First-principles data

formula & symmetry & case & functional & cell volume per atom [A^3/atom] & experimental value \\
\hline
monoclinic NiTi$_2$HfSi$_4$ & No. 6 & - & PET-OMat-S (machine-learned potential) & 14.8 & - \\
AuCu3Sn4 & C2/m & - & PET-OMat-S (machine-learned potential) & 20.6 & - \\
monoclinic VZr$_3$Hf$_2$N$_6$ & No. 5 & -1.5% axial strain in the [010] direction & MACE-MPA-0 (machine-learned potential) & 11.5 & - \\
orthorhombic Al$_8$Cu$_3$Pt & No. 21 & (001)-plane biaxial strain: -1.5% & EAM (force field) & 15.9 & - \\
orthorhombic ordered Hf$_{1.5}$Ti$_{0.5}$N & No. 38 & -1.2% axial strain in the [001] direction & PET-OMat-S (machine-learned potential) & 14.6 & - \\
rhombohedral Al$_2$PbB$_2$O$_7$ & No. 155 & - & DFT-r2SCAN & 14.2 & - \\
tetragonal Y$_2$O$_2$Te & No. 139 & - & CHGNet 0.3.0+D3(BJ) (machine-learned potential) & 18.7 & - \\
orthorhombic InSc$_6$YN$_8$ & No. 25 & (001)-plane biaxial strain: -0.75% & MACE-MPA-0 (machine-learned potential) & 12.0 & - \\
3R-RhCuO$_2$ & - & -0.8% axial strain in the [1$\bar{1}$00] direction & DFT-PBEsol & 11.7 & unstrained RhCuO2 (R-3m): volume = 11.71 Å³/atom (diffraction) \\
hexagonal Cu$_5$Gd & No. 191 & +2% axial strain in the [11$\bar{2}$0] direction & SevenNet-0 (machine-learned potential) & 15.2 & unstrained Cu5Gd (P6/mmm): volume = 14.96 Å³/atom (diffraction) \\
tetragonal Os$_2$ThSi$_2$ & No. 139 & - & DFT-PBEsol & 17.1 & - \\
monoclinic Al$_6$Ni$_5$Co & No. 10 & (001)-plane biaxial strain: -2.4% & EAM (force field) & 11.1 & - \\
cubic Au & No. 229 & - & EAM (force field) & 17.0 & Au (Fm-3m): volume = 16.88 Å³/atom (293 K, diffraction) \\
tetragonal CuAg & No. 123 & +1.5% axial strain in the [001] direction & DFT-r2SCAN & 14.5 & - \\
hexagonal HgTe & No. 181 & - & Stillinger-Weber (force field) & 31.3 & HgTe (F-43m): volume = 33.50 Å³/atom (diffraction) \\
monoclinic Ga$_4$Hg$_{11}$P$_4$Cl$_{16}$ & No. 12 & +1% axial strain in the [001] direction & DFT (LDA) & 27.4 & unstrained Ga4Hg11P4Cl16 (C2/m): volume = 29.07 Å³/atom (293 K, diffraction) \\
spinel Sc$_2$CdS$_4$ & - & - & DFT (LDA) & 21.2 & - \\
PbBF4I & F-43m & - & PET-MAD-S 1.6 (machine-learned potential) & 17.2 & - \\
Ga4Al2PAs5 & Cm & +1.5% biaxial strain in the (100) plane & DFT-PBEsol & 22.8 & - \\
ZrSi2O6 & C222 & at 3 GPa & DFT-r2SCAN & 16.6 & - \\
pyrite PtP$_2$ & - & (001)-plane biaxial strain: +1.5% & PET-OMat-S (machine-learned potential) & 16.2 & unstrained PtP2 (Pa-3): volume = 15.40 Å³/atom (diffraction) \\
δ′-NbN & P63/mmc & - & WC & 10.4 & volume = 10.55 Å³/atom (diffraction) \\
monoclinic LiBO$_2$ & - & under 2 GPa & PET-OMAD-S (machine-learned potential) & 8.7 & LiBO2 (P21/c) at ambient pressure: volume = 9.26 Å³/atom (diffraction) \\
tetragonal Cu$_2$LiCsI$_6$ & No. 119 & under 1.5 GPa & PET-OMat-S (machine-learned potential) & 34.4 & - \\